First-principles data

According to HSE06, wurtzite-derived β-copper(I) gallium oxide (-2.4% (010) biaxial strain, out-of-plane dimension fixed) (remark: doubtful) has a calculated smallest direct gap of 1.052 eV. When unstrained CuGaO2 (Pna21) is measured, the band gap is 1.47 eV (powder, diffuse reflectance absorption edge).
According to LDA, Au$_{3}$Ga$_{3}$S$_{3}$Te$_{2}$Se (space group No. 8) has a density of states within about 0.4 eV of the Fermi level of 0.264 states/eV per atom.
At the r2SCAN+D3(BJ) level, C$_{4}$H$_{4}$O$_{2}$ (space group No. 4) shows a mean electron effective mass of 1.83 electron masses.
According to TM, YTi2Co2 (space group I4/mmm) has a density of states within about 0.2 eV of the Fermi level of 0.836 states/eV per atom.
At the evGW@r2SCAN level, Ba$_{2}$SrZr$_{2}$SnO$_{9}$ (space group No. 164) shows a calculated band gap of 6.25 eV.
At the PBEsol level, FeCu$_{3}$C$_{6}$N$_{6}$ (space group No. 162) (remark: doubtful) shows a lattice constant a of 6.533 Å and a lattice constant c of 6.955 Å.
According to HSE06, KCN$_{5}$O$_{2}$ (space group No. 9) (-0.5% isotropic strain within the (001) plane) (remark: doubtful) has a hole mass (harmonic mean over directions) of 2.837 m_e.
At the PET-OMAD-S (machine-learned potential) level, RhRu$_{6}$ (space group No. 166) shows a volume of 13.4 Å³ per atom.
At the PBEsol level, In$_{4}$NPAs$_{2}$ (space group No. 156) shows a volume of 24.1 Å³ per atom.
At the HSE06 level, Ag2CdSiSe3Te (space group Cm) shows a lattice constant a of 8.502 Å, a lattice constant b of 8.345 Å, a lattice constant c of 7.425 Å, a density of 5.489 g/cm³, a mean distance to the nearest neighbour of 2.460 Å and a β of the conventional cell of 124.1 °.
According to r2SCAN, an isolated sheet of TaSSe (uniaxial ε = +2% along the shortest lattice translation) (remark: without LO-TO splitting) has a highest zone-center phonon frequency of 362 cm⁻¹.
According to HSE06, BaRhO$_{6}$I (space group No. 149) (10 GPa) (remark: doubtful: two programs disagree under PBEsol) has a calculated smallest direct gap of 4.058 eV.
According to r2SCAN, Co2PbF10 (space group C2) has a net magnetic moment of 0.00 μB per atom.
At the PET-OMat-S (machine-learned potential) level, Zr$_{2}$Te (space group No. 194) shows a volume of 24.5 Å³ per atom.
According to PBEsol0, C18H16N2O4 (space group P-1) (-1% biaxial strain in the (100) plane) has a calculated band gap of 4.21 eV.
At the PBEsol level, CuPo (space group No. 216) shows a bulk modulus of 57 GPa.